Simulation summary

Q: What does HSE12s give for a (1 0 0)-oriented Zn₄O₃S surface (I4̄2m) (7.2 Å thin film)?
A: The calculated electronic band gap is 1.1 eV.

Task: estimate the HSE06 result for a (112̄0)-oriented CsCaSbBr₆ surface (P312) (7.3 Å thin film).
Answer: calculated electronic band gap 3.8 eV

Q: What does HISS give for ordered ScAs₀.₂₅P₀.₂₅Sb₀.₅ (P4/mmm)?
A: The calculated electronic band gap is 0.0 eV.

Q: What does vdW-DF2 give for MgW4Ir5 (P4/mmm)?
A: The calculated electronic band gap is 0.0 eV.

Q: What does HSE06 give for a (112̄0)-oriented ScZrN₂ surface (R3̄m) (11.2 Å thin film)?
A: The calculated electronic band gap is 0.0 eV.

Task: estimate the PBEsol result for a (100) film of Hf2Co2In (about 7 Å thick (on the ordered crystal's own axes)).
Answer: calculated electronic band gap 0.0 eV

Task: estimate the sX-LDA result for a (1 1 0)-oriented NaBH₄ surface (P4₂/nmc) (9.0 Å thin film).
Answer: calculated electronic band gap 6.9 eV

Task: estimate the PBEsol+DMFT result for CoO₈Cl₂ (R3̄).
Answer: calculated electronic band gap 5.3 eV

Task: estimate the r²SCAN result for a (100) thin film of Ca₂Ir₂In (thickness ≈ 10 Å, indices referred to the ordered cell).
Answer: calculated electronic band gap 0.0 eV

Q: What does LDA give for the (11-20) surface of RbY2TlS4 (P-6m2) (10.0 Å film)?
A: The calculated electronic band gap is 2.0 eV.

Q: What does HSE06 give for TiRuIr₂O₈ (Imm2)?
A: The calculated electronic band gap is 0.0 eV.

Task: estimate the HSE06 result for a (110) thin film of CrIr₄ (parent-cubic {210} orientation, thickness of about 8 Å, with replacement of the outermost iridium by cobalt).
Answer: calculated electronic band gap 0.0 eV

Task: estimate the HSE06 result for a (1 1 0)-oriented Zr₃Nb₂N₅ surface (C2/m) (12.0 Å thin film).
Answer: calculated electronic band gap 0.0 eV

Task: estimate the HSE06 result for a (1 0 1)-oriented HfCuGe₂ surface (P4/nmm) (10.4 Å thin film).
Answer: calculated electronic band gap 0.0 eV
Experiment gives bulk HfCuGe2 (P4/nmm) a band gap of 0 eV (a metal, no gap).

Task: estimate the HSE06 result for a (0 1 0)-oriented Ca₇Pd₂Au₂ surface (Imm2) (22.9 Å thin film).
Answer: calculated electronic band gap 0.0 eV

Task: estimate the HSE06 result for a (101̄1)-oriented 4H-Ge surface (film thickness: 7.6 Å, termination: H).
Answer: calculated electronic band gap 1.8 eV